First-principles data

| Formula | Symmetry | System | Functional | Remark | Computed band gap [eV] | experimental value |
|---|---|---|---|---|---|---|
| PbO | Pmn2_1 | isolated sheet, 1-layer-thick film | vdW-DF2 | - | 2.23 | bulk PbO (phase not stated): band gap 2.76 eV |
| In2SSe2 | Cm | - | HSE06@PBE | - | 1.21 | - |
| Al2GaPAs2 | Imm2 | - | AM05 | - | 1.42 | - |
| InGa2AlO6 | Cm | - | DFT-HSE06 | - | 3.88 | - |
| anatase HfO2 | I41/amd | (100) surface, 4.0 Å film | DFT-PBEsol | - | 4.34 | bulk HfO2 (amorphous): band gap 5.7 eV (electron energy loss spectroscopy) |
| thortveitite-type In2Ge2O7 | C2/m | (110) surface, 5.3 Å film | DFT-PBE | - | 1.56 | bulk In2Ge2O7 (C2/m): band gap 4.43 eV |
| 2H-SnS2 | P-3m1 | isolated sheet, layer count 4 | optB88-vdW | - | 1.31 | SnS2 (P-3m1): band gap 2.27 eV (monolayer) |
| InGaPAs | P3m1 | (11-20)-oriented surface, 8.3 Å thick | HSE06@PBE | - | 1.96 | - |
| WMoS2Se2 | Cm | isolated sheet, layer count 2 | PBE+D3(BJ) | - | 1.11 | WMoS2Se2 (alloy, P63/mmc): optical gap 1.74 eV (nanostructure, UV-Vis absorbance) |
| Ta2O5 | Cmmm | (010)-oriented surface, 19.7 Å thick | optB88-vdW | - | 0.86 | bulk Ta2O5 (phase not stated): band gap 4.0 eV (approximate) |
| Ti2CO2 | I-4m2 | - | PBE+D3(BJ) | - | 0.91 | - |
| Na2Se2S | Cmc2_1 | - | GW (G0W0@PBE) | - | 1.66 | - |
| Ga4P3As | Amm2 | - | DFT-r2SCAN | - | 1.66 | GaP0.75As0.25 (alloy, F-43m): band gap 2.12 eV (300 K, indirect, single-crystal epitaxial film, optical measurement) |
| K4IBr2Cl | I4/mmm | - | DFT-r2SCAN | - | 4.59 | - |
| trigonal Te | P3121 | (0001) surface, 7.9 Å film | MS2 | - | 0.00 | bulk Te (P3121): band gap 0.35 eV (300 K) |
| ZrO2 | P42/nmc | - | HSE06@PBE | - | 6.12 | band gap 5.8 eV (tetragonal) |
| MoGeSi | I4mm | (110)-oriented surface, 6.9 Å thick | revPBE | - | 0.00 | - |
| GaAl3Sb4 | R3m | - | BLYP+D3 | - | 0.62 | - |
| InAg3O2 | Pmma | - | DFT-PBE | - | 0.00 | - |
| VSe2 | P-3m1 | - | rev-vdW-DF2 | - | 0.00 | - |
| C54 TiGe2 | Fddd | (100) surface, 3.7 Å film | DFT-PBE | - | 0.00 | bulk TiGe2 (Fddd): band gap 0 eV (metallic, no gap) |
| AlBN2 | P3m1 | - | DFT-r2SCAN | - | 4.74 | - |
| MgCdZnO3 | P3m1 | (11-20) surface, 6.6 Å film | DFT-PBEsol | - | 1.37 | - |
| alpha-Mg3Bi2 | P-3m1 | (11-20) surface, 7.1 Å film | DFT-HSE06 | doubtful: the step to a band edge, which was taken from another method's bands, may not hold here | 0.00 | Mg3Bi2 (amorphous): optical gap 0.26 eV (film, 85 K, as deposited, unannealed, optical absorption) |
| KAlMo2O8 | P-3m1 | (10-10)-oriented surface, 4.9 Å thick | HSE06@PBE | - | 1.98 | - |
| TiVNb2O8 | Immm | - | DFT-PBE | - | 0.00 | - |
| Mo2S3Se | P2_1/m | isolated sheet, layer count 2 | rev-vdW-DF2 | - | 1.26 | Mo2S3Se (alloy, P63/mmc): optical gap 1.79 eV (1 layer, photoluminescence) |
| r-BN | R3m | sheet, 2 layers | MS2 | - | 4.90 | BN (R3m): optical gap 6.15 eV (film, 1 layer, 4 K, deep-UV reflectance contrast) |
| In2SeS | R3m | - | DFT (LDA) | - | 0.30 | - |
| InGa3O6 | R3 | - | DFT-PBE | - | 2.20 | (In0.25Ga0.75)2O3 (alloy): band gap 4.55 eV (PLD film) |
| Cd3MgZn2O6 | P31m | - | r2SCAN+D4 | - | 0.77 | - |
| NaGeNO | Pca2_1 | - | HSE06@PBE | - | 4.37 | - |